Computed values

Formula, Symmetry, Case, Theory, Remark, Result, experimental value
Ba₃CaS₄, "P4/mmm, #123", -, PBEsol, -, arithmetic mean of the Voigt and Reuss shear moduli 27.54 GPa; Young's modulus (Voigt–Reuss–Hill average) 69.46 GPa; C11 82.94 GPa; C12 44.01 GPa; C13 18.29 GPa, -
ZnNi₅, "P6/mmm, #191", -, PET-OMat-S (machine-learned potential), -, arithmetic mean of the Voigt and Reuss shear moduli 66.97 GPa; Young's modulus (Voigt–Reuss–Hill average) 175.8 GPa; structural energy difference relative to the Cmmm form 229.7 meV atom⁻¹; Hill-averaged Poisson ratio 0.313; polycrystalline P-wave velocity 5.528 km/s; aggregate shear-wave velocity VS 2.885 km/s, -
Cd₃Hg₂Se₅, "Imm2, #44", -, Stillinger-Weber (force field), -, arithmetic mean of the Voigt and Reuss shear moduli 25.68 GPa; Young's modulus (Voigt–Reuss–Hill average) 66.30 GPa; Hill-averaged Poisson ratio 0.291; polycrystalline P-wave velocity 3.590 km/s; aggregate shear-wave velocity VS 1.950 km/s; Debye characteristic temperature from elastic data 213.7 K, -
NbO₂, "I4₁/amd, #141", -, PET-OMat-S (machine-learned potential), -, arithmetic mean of the Voigt and Reuss shear moduli 65.20 GPa; Young's modulus (Voigt–Reuss–Hill average) 174.0 GPa; structural energy difference relative to the I41/a form 38.62 meV atom⁻¹; Hill-averaged Poisson ratio 0.334; polycrystalline P-wave velocity 6.841 km/s; aggregate shear-wave velocity VS 3.414 km/s, "NbO2 (tetragonal, I41/a): shear modulus 97.19 GPa (296 K, Hill average from single-crystal constants, ultrasonic pulse), Poisson's ratio 0.318 (298 K, Hill average from single-crystal constants, ultrasonic pulse), longitudinal speed of sound 7.877 km/s (298 K, Hill average from single-crystal constants, ultrasonic pulse), transverse speed of sound 4.041 km/s (296 K, Hill average from single-crystal constants, ultrasonic pulse)"
MgZn₂Te₃, "Imm2, #44", -, PBEsol, -, arithmetic mean of the Voigt and Reuss shear moduli 18.41 GPa; Young's modulus (Voigt–Reuss–Hill average) 48.63 GPa; Hill-averaged Poisson ratio 0.321; polycrystalline P-wave velocity 3.730 km/s; aggregate shear-wave velocity VS 1.917 km/s, -
La₄GeP₂Se, "Imma, #74", -, PET-OMat-S (machine-learned potential), -, arithmetic mean of the Voigt and Reuss shear moduli 34.06 GPa; Young's modulus (Voigt–Reuss–Hill average) 86.83 GPa; highest zone-center phonon frequency of the computed cell 248.1 cm-1; energy relative to the P2/m ordering 0.256 meV atom⁻¹; Hill-averaged Poisson ratio 0.275; polycrystalline P-wave velocity 4.431 km/s, -
Zr₂Fe₂Ir₄CoNi₃Ga₄, "Fmm2, #42", -, PET-OMat-S (machine-learned potential), -, arithmetic mean of the Voigt and Reuss shear moduli 60.16 GPa; Young's modulus (Voigt–Reuss–Hill average) 162.4 GPa; Hill-averaged Poisson ratio 0.349; polycrystalline P-wave velocity 4.733 km/s; aggregate shear-wave velocity VS 2.277 km/s; Debye characteristic temperature from elastic data 315.4 K, -
Zn₄S₂SeTe, "P3m1, #156", -, Stillinger-Weber (force field), -, arithmetic mean of the Voigt and Reuss shear moduli 35.96 GPa; Young's modulus (Voigt–Reuss–Hill average) 96.14 GPa; C11 168.6 GPa; C12 84.72 GPa; C13 64.35 GPa; C33 131.5 GPa, -
LaCeNi2Bi2, P-4m2, -, PET-OMat-S (machine-learned potential), -, arithmetic mean of the Voigt and Reuss shear moduli 36.93 GPa; Young's modulus (Voigt–Reuss–Hill average) 94.28 GPa; C11 118.2 GPa; C12 65.31 GPa; C13 28.01 GPa; C33 153.7 GPa, -
Ag₆SbPTe₆, "R3m, #160", -, MACE-MPA-0 (machine-learned potential), -, arithmetic mean of the Voigt and Reuss shear moduli 6.27 GPa; Young's modulus (Voigt–Reuss–Hill average) 17.49 GPa; Hill-averaged Poisson ratio 0.394; polycrystalline P-wave velocity 2.376 km/s; aggregate shear-wave velocity VS 0.995 km/s; Debye characteristic temperature from elastic data 108.7 K, -
MgHg3S4, P-43m, -, MACE-MPA-0 (machine-learned potential), -, arithmetic mean of the Voigt and Reuss shear moduli 16.16 GPa; Young's modulus (Voigt–Reuss–Hill average) 43.75 GPa; C11 60.78 GPa; C12 44.47 GPa; C44 25.47 GPa; Hill-averaged Poisson ratio 0.354, -
Sc₈TiP₆, "R3̄, #148", external pressure of 1.5 GPa, PET-OMAD-S (machine-learned potential), -, arithmetic mean of the Voigt and Reuss shear moduli 42.76 GPa; Young's modulus (Voigt–Reuss–Hill average) 108.3 GPa; C11 136.3 GPa; C12 58.65 GPa; C13 54.80 GPa; C33 97.82 GPa, -
Ni₉ZnBi₂, "P4/mmm, #123", -, SevenNet-0 (machine-learned potential), -, arithmetic mean of the Voigt and Reuss shear moduli 49.69 GPa; Young's modulus (Voigt–Reuss–Hill average) 133.5 GPa; C11 203.7 GPa; C12 105.4 GPa; C13 117.5 GPa; C33 189.0 GPa, -
LaFI₂, "P6₃/mmc, #194", -, SevenNet-l3i5+D3(BJ) (machine-learned potential), -, arithmetic mean of the Voigt and Reuss shear moduli 11.26 GPa; Young's modulus (Voigt–Reuss–Hill average) 29.42 GPa; C11 69.21 GPa; C12 31.05 GPa; C13 7.60 GPa; C33 28.97 GPa, -
VPdPt, "Fmm2, #42", -, PET-OMat-S (machine-learned potential), -, arithmetic mean of the Voigt and Reuss shear moduli 89.39 GPa; Young's modulus (Voigt–Reuss–Hill average) 234.2 GPa; highest zone-center phonon frequency of the computed cell 231.4 cm-1; energy relative to the Pmmm ordering -3.821 meV atom⁻¹; Hill-averaged Poisson ratio 0.310; polycrystalline P-wave velocity 4.926 km/s, -
CaAl2P2, P63/mmc, -, MACE-MPA-0 (machine-learned potential), -, arithmetic mean of the Voigt and Reuss shear moduli 44.62 GPa; Young's modulus (Voigt–Reuss–Hill average) 110.4 GPa; C11 144.0 GPa; C12 49.09 GPa; C13 37.14 GPa; C33 106.1 GPa, -
Sc₃Sn, "Pm3̄m, #221", lattice parameters set to Ti₃Sn values, MACE-MPA-0 (machine-learned potential), -, arithmetic mean of the Voigt and Reuss shear moduli 78.05 GPa; Young's modulus (Voigt–Reuss–Hill average) 199.7 GPa; C11 215.5 GPa; C12 118.6 GPa; C44 107.4 GPa; Hill-averaged Poisson ratio 0.279, -
double perovskite Sr₂CoNbO₆, "Fm3̄m, #225", -, PBEsol, -, arithmetic mean of the Voigt and Reuss shear moduli 109.7 GPa; Young's modulus (Voigt–Reuss–Hill average) 275.7 GPa; C11 356.4 GPa; C12 105.4 GPa; C44 100.2 GPa, -
Ca₃Cd₂Ge₄, "C2/m, #12", -, SevenNet-0 (machine-learned potential), -, arithmetic mean of the Voigt and Reuss shear moduli 10.85 GPa; Young's modulus (Voigt–Reuss–Hill average) 30.01 GPa; Hill-averaged Poisson ratio 0.384; polycrystalline P-wave velocity 3.427 km/s; aggregate shear-wave velocity VS 1.489 km/s; Debye characteristic temperature from elastic data 173.7 K, -
Cd₂HgZnSe₄, "Ima2, #46", -, PET-OMat-S (machine-learned potential), -, arithmetic mean of the Voigt and Reuss shear moduli 16.97 GPa; Young's modulus (Voigt–Reuss–Hill average) 45.28 GPa; highest zone-center phonon frequency of the computed cell 182.0 cm-1; energy relative to the Amm2 ordering -1.605 meV atom⁻¹; Hill-averaged Poisson ratio 0.334; polycrystalline P-wave velocity 3.404 km/s, -
KLaI₄, "P4/mmm, #123", -, PET-MAD-S 1.6 (machine-learned potential), -, arithmetic mean of the Voigt and Reuss shear moduli 8.47 GPa; Young's modulus (Voigt–Reuss–Hill average) 22.16 GPa; C11 36.68 GPa; C12 25.01 GPa; C13 6.64 GPa; C33 29.75 GPa, -
NbBi6O12, R-3, -, SevenNet-l3i5 (machine-learned potential), -, arithmetic mean of the Voigt and Reuss shear moduli 33.19 GPa; Young's modulus (Voigt–Reuss–Hill average) 88.20 GPa; C11 124.2 GPa; C12 67.37 GPa; C13 54.27 GPa; C33 177.1 GPa, -
Sc₆IrCo₅, "Cmmm, #65", -, r2SCAN, doubtful, arithmetic mean of the Voigt and Reuss shear moduli 64.58 GPa; Young's modulus (Voigt–Reuss–Hill average) 162.2 GPa; Hill-averaged Poisson ratio 0.256; polycrystalline P-wave velocity 5.432 km/s; aggregate shear-wave velocity VS 3.112 km/s; Debye characteristic temperature from elastic data 411.0 K, -
Hf₂Pd₂GaBi, "P4̄m2, #115", -, vdW-DF3-opt1, -, arithmetic mean of the Voigt and Reuss shear moduli 50.77 GPa; Young's modulus (Voigt–Reuss–Hill average) 134.6 GPa; C11 204.9 GPa; C12 78.23 GPa; C13 101.7 GPa, -
NbSi2, P6/mmm, -, PBEsol, -, arithmetic mean of the Voigt and Reuss shear moduli 48.96 GPa; Young's modulus (Voigt–Reuss–Hill average) 133.8 GPa; structural energy difference relative to the P6422 form 486.5 meV atom⁻¹; Hill-averaged Poisson ratio 0.366, "NbSi2 (P6222): shear modulus 153.2 GPa (single crystal, resonant ultrasound spectroscopy), Young's modulus 362.8 GPa, Poisson's ratio 0.183 (single crystal, resonant ultrasound spectroscopy)"
IrAuF6, R-3, -, SevenNet-0 (machine-learned potential), doubtful: it relaxed to a cell whose proportions differ from the given one's by over 8%, arithmetic mean of the Voigt and Reuss shear moduli 5.66 GPa; Young's modulus (Voigt–Reuss–Hill average) 14.64 GPa; C11 15.77 GPa; C12 4.66 GPa; C13 16.52 GPa; C33 37.69 GPa, -
W₂CrMn₃, "R3̄m, #166", -, PET-OMat-S (machine-learned potential), -, arithmetic mean of the Voigt and Reuss shear moduli 81.89 GPa; Young's modulus (Voigt–Reuss–Hill average) 221.2 GPa; C11 358.6 GPa; C12 195.5 GPa; C13 182.4 GPa; C33 385.7 GPa, -
BaSiOSe₂, "P2₁2₁2₁, #19", lattice parameters set to SrSiOSe₂ values, SevenNet-0 (machine-learned potential), -, arithmetic mean of the Voigt and Reuss shear moduli 11.60 GPa; Young's modulus (Voigt–Reuss–Hill average) 31.09 GPa; Hill-averaged Poisson ratio 0.340; polycrystalline P-wave velocity 3.227 km/s; aggregate shear-wave velocity VS 1.588 km/s; Debye characteristic temperature from elastic data 182.8 K, -
Rb₂Cd₂SbBi, "P4mm, #99", lattice parameters set to Rb₂Cd₂AsBi values, PET-MAD-S 1.6 (machine-learned potential), -, arithmetic mean of the Voigt and Reuss shear moduli 13.19 GPa; Young's modulus (Voigt–Reuss–Hill average) 34.35 GPa; C11 54.66 GPa; C12 12.61 GPa; C13 20.03 GPa; C33 45.00 GPa, -
Cd₃MgS₂Te₂, "Pm, #6", -, MACE-MPA-0 (machine-learned potential), -, arithmetic mean of the Voigt and Reuss shear moduli 14.24 GPa; Young's modulus (Voigt–Reuss–Hill average) 38.27 GPa; Hill-averaged Poisson ratio 0.344; polycrystalline P-wave velocity 3.611 km/s; aggregate shear-wave velocity VS 1.761 km/s; Debye characteristic temperature from elastic data 187.9 K, -
RbFeGaF6, P312, -, MACE-MPA-0 (machine-learned potential), -, arithmetic mean of the Voigt and Reuss shear moduli 12.22 GPa; Young's modulus (Voigt–Reuss–Hill average) 32.40 GPa; C11 64.01 GPa; C12 36.84 GPa; C13 15.01 GPa; C33 37.55 GPa, -
Ba₃CaTe₂Se₂, "Ima2, #46", -, PET-MAD-S 1.6 (machine-learned potential), -, arithmetic mean of the Voigt and Reuss shear moduli 21.93 GPa; Young's modulus (Voigt–Reuss–Hill average) 54.95 GPa; highest zone-center phonon frequency of the computed cell 166.8 cm-1; energy relative to the Cmmm ordering -37.13 meV atom⁻¹; Hill-averaged Poisson ratio 0.253; polycrystalline P-wave velocity 3.704 km/s, -